[LDA] trigonal As2 K5 Rb1 (space group P3m1), (11-20)-oriented surface, d_slab = 11.5 Å: electron affinity χ = 2.52 eV
[HISS] InAlS2 (space group Ima2), (010) surface, 13.5 Å film: electron affinity χ = 3.59 eV
[LDA] monoclinic Al1 Ge1 La1 O5 (space group C2/c), neutral vacancy on the O sublattice (next to 1 Ge), 48-atom supercell, elemental reference states (remark: doubtful: it includes the strain energy of another functional's geometry): formation energy = 4.07 eV
[HSE06] SrYAgSe3 (space group Cmcm), Br substituting for Se (5-fold site), 1 in 18: computed maximum gap around the Fermi energy = 2.112 eV, computed occupied-unoccupied gap = 0.000 eV
[HSE06] HfCoAs (space group Pnma), neutral Co vacancy, 24-atom cell: mean density of states in a window of roughly ±0.4 eV centred on EF = 0.284 states/eV per atom
[HSE06] tetragonal Ca4 Ge1 Se4 Te1 (space group I4/m): crystal density = 4.201 g/cm³, average nearest-neighbor distance ⟨dNN⟩ = 2.917 Å, a-axis length = 9.471 Å, lattice constant c = 5.961 Å, mean bond length at the Se site for 6-fold coordination = 2.975 Å, mean bond length at the Te site for 6-fold coordination = 3.058 Å
[r2SCAN] Hf2Zr4GaSb2 (space group Amm2): mean density of states in a window of roughly ±0.4 eV centred on EF = 0.388 states/eV per atom, polycrystalline shear modulus in the Voigt-Reuss-Hill approximation = 65.61 GPa, Young's modulus (Voigt–Reuss–Hill average) = 166.7 GPa, formation energy referenced to the P-62m phases of Hf6GaSb2 and Zr6GaSb2 = -30.20 meV atom⁻¹, Poisson's ratio (Hill) = 0.271, polycrystalline longitudinal elastic wave velocity vl = 4.869 km s⁻¹
[r²SCAN+D3(BJ)-ATM] Y2VPO8 (space group I-4m2), S substituting for O (next to 1 P), 1 in 24: substitutional energy = 4.24 eV
[r2SCAN] monoclinic Al1 In1 O3 (space group C2/m): mean bond length at the In site for 4-fold coordination = 2.148 Å, mean bond length at the Al site for 4-fold coordination = 1.785 Å
[r2SCAN] YNiAl3 (space group Pnma): heat of formation = -0.64 eV per atom; vs expt.: formation enthalpy -299 kJ/mol (high-temperature direct synthesis calorimetry)
[r2SCAN] rhombohedral Ge2 Se1 Sn2 Te3 (space group R3m), Bi substituting for Ge (next to 3 Se and 3 Te), 1 out of 8: computed maximum gap around the Fermi energy = 0.468 eV, computed occupied-unoccupied gap = 0.000 eV
[r2SCAN] orthorhombic Ru1 Ti3 (space group Cmcm): mean density of states in a window of roughly ±0.4 eV centred on EF = 0.937 states/eV per atom
[r2SCAN] monoclinic Al3 La1 O6 (space group C2/c), Y substituting for La, 1 out of 4: substitutional energy = 0.05 eV
[mBEEF] rhombohedral Ag6 O8 Te1 (space group R-3), neutral Ag self-interstitial, 30 atoms/cell: mean density of states in a window of roughly ±0.4 eV centred on EF = 0.326 states/eV per atom
[r2SCAN] tetragonal Ca4 P1 Sn1 (space group P4/mmm), neutral vacancy on the P sublattice, 24 atoms/cell: average outward movement of the atoms coordinating the defect site = 0.081 Å, maximum host-atom displacement Δr_max = 0.083 Å
[r2SCAN] tetragonal Fe4 Rh1 Zr5 (space group P4/mmm), (110)-oriented surface, d_slab = 8.9 Å: vacuum work function = 4.05 eV
[r2SCAN] tetragonal Al1 Co2 Ir2 Mg1 Ti2 (space group P-4m2), neutral Co-on-Mg antisite, 32-atom supercell, elemental reference states: formation energy = 0.75 eV
[r²SCAN+rVV10] orthorhombic K2 O6 Si2 Zn1 (space group C2221), N substituting for O (site 1 of 4), 1 out of 24: computed maximum gap around the Fermi energy = 2.955 eV, computed occupied-unoccupied gap = 1.598 eV
[r2SCAN] SnSe (space group P21/m), sheet, 4 layers (remark: doubtful: the cells may differ in a second way, such as a distortion that only some of them made, so their differences needn't come from the stated change): effective mass of electrons = 0.16 m_e
[HSE06] rhombohedral Ca2 H1 N1 (space group R-3m), (11-20)-oriented surface, d_slab = 7.1 Å: computed direct gap Eg,dir = 1.971 eV
[HSE06] monoclinic Al1 Ge16 Sn11 Te28 (space group Cm): computed occupied-unoccupied gap = 0.000 eV
[BLYP] Ti2Si5C7 (space group R3m): computed maximum gap around the Fermi energy = 1.126 eV, computed occupied-unoccupied gap = 1.126 eV
[r2SCAN] monoclinic Ag1 Cu1 S2 Se1 Sn1 (space group P21): heat of formation = -0.35 eV per atom
[HSE06] β-YF3-type GdF3, (010)-oriented surface, d_slab = 3.5 Å: maximum local spin moment = 6.842 μ_B
[HSE06] orthorhombic Rh1 Sn4 (space group Ccce), (010)-oriented surface, d_slab = 11.5 Å (remark: doubtful: it includes the strain energy of another functional's geometry): E_surf = 0.62 J m⁻²
[PBEsol] tetragonal Au1 Br6 Cs2 Mn1 (space group I4/mmm): B0 = 15 GPa
[WC] orthorhombic Ge6 Mo1 V1 W1 (space group Fmm2), (100)-oriented surface, d_slab = 4.6 Å: mean density of states in a window of roughly ±0.2 eV centred on EF = 0.662 states/eV per atom
[r2SCAN] orthorhombic Mg6 O2 S3 Se1 Te2 Zn2 (space group Pmm2): volume per atom = 21.5 Å³ per atom
[r²SCAN+D4] trigonal Hg3 S2 Se1 (space group P3m1): volume per atom = 26.9 Å³ per atom
[r2SCAN] rhombohedral Au1 Ca3 Pd8 (space group R3m), Zn substituting for Au, 1 out of 4: a-axis length = 5.359 Å, lattice constant c = 26.31 Å, ⟨d⟩ from the doped site to its 16 NNs = 3.172 Å, lattice volume change on a per-atom basis = 0.083 %
[PBEsol] trigonal Al1 F6 Li1 Rb2 (space group P-3m1), (11-20)-oriented surface, d_slab = 11.7 Å: electron affinity χ = 1.48 eV
[HSE06] orthorhombic Al1 As1 In1 P1 (space group Pmm2), (100)-oriented surface, d_slab = 10.2 Å: average nearest-neighbor distance ⟨dNN⟩ = 2.452 Å, distance between the top and bottom atomic planes of the slab = 8.866 Å, shortest interatomic distance d_min = 2.364 Å